First-principles data

compound & symmetry & system & functional & remark & result & measured \\
\hline
MgLa4Ag2Zn & R-3m & - & DFT-r2SCAN & - & E_f -0.2 eV/atom & - \\
monoclinic TiMoSe4 & #8 & - & r2SCAN-L & - & electronic density of states near the Fermi level (within about 0.2 eV) 0.602 states/eV per atom & - \\
hexagonal Fe2Mn7 & #189 & - & PET-OMat-S (machine-learned potential) & - & shear modulus (VRH average) 99.04 GPa; Hill-averaged Young's modulus 247.8 GPa; elastic stiffness coefficient c11 304.1 GPa; elastic stiffness coefficient c12 104.6 GPa; elastic stiffness coefficient c13 84.84 GPa; elastic stiffness coefficient c33 335.3 GPa & - \\
orthorhombic Al3B4P5As2 & #44 & - & DFT-r2SCAN & - & longest Al–X distance (X = first-shell neighbor) 2.377 Å & - \\
orthorhombic AgCNS & #58 & biaxially strained by +1% in the (001) plane & DFT-PBEsol & - & theoretical smallest valence-to-conduction band gap at the same k-point 2.140 eV & - \\
cubic Rb2SiH6 & #225 & biaxially strained by -2% in the (111) plane & mTASK & - & orientationally averaged effective hole mass (harmonic average) 2.604 m0 & - \\
In4BiAs2Sb & C2 & - & DFT-r2SCAN & - & E_f -0.2 eV/atom & - \\
monoclinic ordered Y3Ag2Al0.5Ga0.5 & #12 & biaxially strained by +1.6% in the (010) plane & PET-MAD-S 1.6 (machine-learned potential) & - & strain energy per atom 4.381 meV atom⁻¹; average in-plane normal stress (+ tensile, − compressive) 1.835 GPa & - \\
cubic MgTe & #216 & - & PBEsol+SOC & - & theoretical energy gap 2.0 eV & band gap 3.6 eV \\
tetragonal Fe2NiZnC & #123 & FM configuration & AM05 & - & net magnetization 0.5 μB per atom & - \\
orthorhombic Pd5Ga & #59 & - & PET-OMAD-S (machine-learned potential) & without LO-TO splitting & highest Γ-point phonon frequency 222 cm^-1 & - \\
TiMnSb & P4/nmm & +3.38% shear strain between [001] and [100] & DFT-PBEsol & - & electronic density of states near the Fermi level (within about 0.2 eV) 0.576 states/eV per atom; strain energy per atom 1.435 meV atom⁻¹; shear stress τ 0.787 GPa & - \\